Mg₂LaNi₆Cu₃ [P6₃/mmc]
functional: DFT (PBE)
cell volume per atom: 14.1 Å³/atom

NiFe [R3̄m]
functional: PET-OMat-S (machine-learned potential)
cell volume per atom: 11.2 Å³/atom
observed: NiFe (P4/mmm): volume = 11.49 Å³/atom (diffraction)

HfTi₂IrSi₄ [Pm], biaxially strained by +1.2% in the (001) plane
functional: DFT (PBE)
cell volume per atom: 15.3 Å³/atom

SnSSe [P6₃mc], biaxially strained by -0.8% in the (0001) plane
functional: DFT-LDA
cell volume per atom: 22.8 Å³/atom